Computed values

crystal  symmetry  system  method  remark  result  measured
HfTiNb2Si4  Pm  -1.5% biaxial strain in the (100) plane  r2SCAN  -  distance from Nb to its farthest first-shell neighbor 2.804 Å; (100) out-of-plane strain 0.928 %  -
BaFe2PAs  I4mm  -  MS2  doubtful: it includes the strain energy of another functional's geometry  formation energy from the elements -0.55 eV/atom  -
monoclinic Ca3 O6 S1  P21/m  -  HSE06@PBE  -  computed band-gap energy 5.33 eV  -
monoclinic Ni1 Pt1  P2  uniaxially strained by -0.8% along [001]  MEAM (force field)  -  atomic volume 13.1 A^3/atom  -
trigonal Ni1 Pt1 Ru2  P3m1  -  WC  -  density of states within about 0.2 eV of the Fermi energy 1.272 states/eV per atom  -
rhombohedral Sb2Se3  R-3m  -  r²SCAN+D4  -  atomic volume 27.3 A^3/atom  Sb2Se3 (Pnma): volume 27.09 Å³/atom (diffraction)
rhombohedral Cl1 Cu3 S3 Te1  R3m  biaxially strained by -2.4% in the (10-10) plane  CHGNet 0.3.0 (machine-learned potential)  -  atomic volume 20.3 A^3/atom  unstrained Cl1 Cu3 S3 Te1 (R3m): volume 20.25 Å³/atom (diffraction)
tetragonal Br6 Cs2 Pb1 Sn1  P4/mmm  +3.6% [100] uniaxial strain, lateral dimensions fixed  CHGNet 0.3.0 (machine-learned potential)  -  energy difference ΔE with respect to the unstrained lattice 3.778 meV per atom; uniaxial tensile stress (negative in compression) 0.706 GPa  -
L12 TaRh3  Pm-3m  -  PET-OMat-S (machine-learned potential)  -  atomic volume 14.7 A^3/atom  volume 14.38 Å³/atom (diffraction)
NbWMo2Ge8  Pmmm  +2% uniaxial strain along [100]  MACE-MPA-0 (machine-learned potential)  -  atomic volume 16.0 A^3/atom  -
rhombohedral N2 Na1 Ta1  R-3m  +4.5% biaxial strain in (0001), no Poisson relaxation  PBEsol  without LO-TO splitting  maximum zone-center phonon frequency (no LO-TO splitting) 609 cm-1  -
dyscrasite (Ag3Sb)  Pmm2  shear strain of +3% between the [001] and [010] directions  LDA  -  computed band-gap energy 0.00 eV  unstrained Ag3Sb (phase not stated): band gap 0 eV (metallic, no gap)
monoclinic manganese thiophosphate (MnPS3)  C2/m  -  rev-vdW-DF2  -  a-axis length 5.994 Å; unit-cell parameter b 10.40 Å; unit-cell edge length c 6.697 Å; mass per unit volume 3.033 g/cc; average nearest-neighbor distance ⟨dNN⟩ 2.149 Å; conventional unit cell angle β 107.2 °  a = 6.077, b = 10.55, c = 6.805 Å (monoclinic layered, powder XRD, on the paper's own axes)
tetragonal Mg1 Te2 Zn1  P-4m2  biaxially strained by +0.8% in the (110) plane  PBE+D3(BJ)  -  hole effective mass (harmonic mean over directions) 0.281 m0  -
orthorhombic hafnium titanate (HfTiO4)  Pmmm  -  rev-vdW-DF2  -  computed Eg (direct) 1.868 eV  -
orthorhombic H1 In1 O2  Pmn21  -  PET-MAD-S 1.6 (machine-learned potential)  -  atomic volume 10.0 A^3/atom  volume 9.80 Å³/atom (diffraction)
cubic Cd1 Ga4 O8 Sn1  F-43m  -  LDA  -  conduction-band effective mass 0.61 m0  -
trigonal Ca1 Mg1 O3 Zn1  P3m1  -  PBEsol  -  static εr 8.2  -
orthorhombic Ge1 Hf2 O8 Zr1  C222  -  PBEsol  doubtful  hole effective mass (harmonic mean over directions) 4.684 m0  -
CdI2-type hafnium(IV) telluride  -  -  optB88-vdW  -  bulk elastic modulus 33 GPa  -
hexagonal I1 P1 W1  P-6m2  -  PET-OMat-S (machine-learned potential)  doubtful: it includes the strain energy of another functional's geometry  formation energy from the elements 0.43 eV/atom  -
monoclinic Co4 La1 P4 Y1  C2/m  biaxially strained by +2% in the (001) plane  SevenNet-0 (machine-learned potential)  -  energy difference ΔE with respect to the unstrained lattice 6.646 meV per atom; average in-plane stress (tensile positive) 3.491 GPa  -
defect chalcopyrite mercury gallium telluride  I-4  -  AM05  doubtful: it includes the strain energy of another functional's geometry  formation energy from the elements -0.28 eV/atom  -
tetragonal Ca1 O6 Sr1 Ti2  P4mm  biaxially strained by -3% in the (001) plane  PBE  doubtful  energy difference ΔE with respect to the unstrained lattice 7.259 meV per atom  -